Calculated properties

- ordered KTe<sub>0.75</sub>Se<sub>0.25</sub> (Pm): PBEsol lowest optical phonon at the zone centre (negative if imaginary) 21.79 cm⁻¹, onset of strong absorption (10 per μm) 1.538 eV, reflectance at 589 nm 33.72 %, refractive index at 589 nm 2.628, extinction coefficient at 589 nm 1.642, refractive index at 193 nm 1.457
- antiperovskite Ca<sub>3</sub>SnO, uniaxially strained by +1.5% along [111]: WC volume 22.1 Å³ per atom [lab value: unstrained Ca3SnO (Pm-3m): volume 22.59 Å³/atom (diffraction)]